Ge3C6O6N2H14 (P21212): theory against experiment

Volume
- calculated, HSE06+D3: 9.27 Å³/atom
- calculated, r²SCAN+rVV10: 9.21 Å³/atom
- measured: 9.65 Å³/atom (295 K, diffraction)